Simulation summary

Q: What does DFT (PBEsol) give for ZrScN2 (P4/mmm) (1 + 1 superlattice)?
A: The volume is 11 Å³/atom.

Task: estimate the DFT (PBEsol) result for rhombohedral BeHgS2 (No. 160) (+3.6% [0001] uniaxial strain).
Answer: volume 19 Å³/atom

Task: estimate the r2SCAN meta-GGA result for wurtzite SiGe (P63mc) (+3.6% biaxial strain in the (0001) plane).
Answer: volume 23 Å³/atom

In the lab, unstrained Li2PdO2 (Immm) shows a volume of 10.41 Å³/atom (diffraction).
Task: estimate the DFT (PBEsol) result for orthorhombic Li2PdO2 (No. 71) (-0.75% [010] uniaxial strain).
Answer: volume 10 Å³/atom

Q: What does DFT (PBEsol) give for tetragonal GeSnC2 (No. 115)?
A: The volume is 14 Å³/atom.

Q: What does DFT (PBE) give for MgCdTe2 (P-4m2)?
A: The volume is 35 Å³/atom.

Q: What does DFT-LDA give for cubic InB3N4 (No. 215)?
A: The volume is 8 Å³/atom.

Q: What does DFT (PBE) give for trigonal NbVC (No. 156)?
A: The volume is 13 Å³/atom.

In experiments on TiN (Fm-3m) at ambient pressure, the volume is 9.49 Å³/atom (diffraction).
Q: What does r2SCAN meta-GGA give for rock-salt titanium(III) nitride (No. 225) (at 1.5 gigapascals)?
A: The volume is 9 Å³/atom.

Q: What does PET-OMAD-S (machine-learned potential) give for YIn2Cu3O6 (C2/m)?
A: The volume is 14 Å³/atom.

Q: What does DFT (PBE) give for cubic AuCuIn (No. 216)?
A: The volume is 21 Å³/atom.

Q: What does DFT (PBE) give for tetragonal GaAl2As3 (No. 119)?
A: The volume is 24 Å³/atom.

Q: What does r2SCAN+rVV10 give for TaTiRu2 (P4/mmm)?
A: The volume is 15 Å³/atom.

Task: estimate the r2SCAN meta-GGA result for B2 SiRu.
Answer: volume 12 Å³/atom

Experiment gives Nb (Im-3m) at ambient pressure a volume of 17.98 Å³/atom (diffraction).
Task: estimate the DFT (PBE) result for body-centered cubic columbium (at 1.5 gigapascals).
Answer: volume 18 Å³/atom

In experiments on RbF (Fm-3m), the volume is 22.43 Å³/atom (diffraction).
Q: What does DFT (PBEsol) give for rock-salt rubidium fluoride?
A: The volume is 22 Å³/atom.

Experiment gives unstrained ZnTe (F-43m) a volume of 28.22 Å³/atom (diffraction).
Task: estimate the DFT (PBEsol) result for ZnTe (F-43m) (-0.5% biaxial strain in the (111) plane).
Answer: volume 28 Å³/atom

Task: estimate the DFT (PBE) result for cubic Sc4SeN3 (No. 221).
Answer: volume 14 Å³/atom

In the lab, PbF2 (Fm-3m) at ambient pressure shows a volume of 18.02 Å³/atom (diffraction).
Q: What does PET-OMAD-S (machine-learned potential) give for cubic plumbous fluoride (at 5 gigapascals)?
A: The volume is 16 Å³/atom.

Task: estimate the DFT (PBEsol) result for tetragonal AlBAs2 (No. 115) ((001) in-plane biaxial strain of +2%).
Answer: volume 18 Å³/atom

Task: estimate the DFT-LDA result for GaBP2 (P-4m2).
Answer: volume 15 Å³/atom

Measurements on NaNCO (R3m) find a volume of 13.93 Å³/atom (diffraction).
Q: What does r2SCAN meta-GGA give for rhombohedral NaNCO (No. 160)?
A: The volume is 14 Å³/atom.

Task: estimate the DFT (PBE) result for orthorhombic VMoN2 (No. 44).
Answer: volume 9 Å³/atom

Experiment gives Na2O (Fm-3m) a volume of 14.25 Å³/atom (diffraction).
Q: What does PBE+D3 give for antifluorite sodium monoxide?
A: The volume is 14 Å³/atom.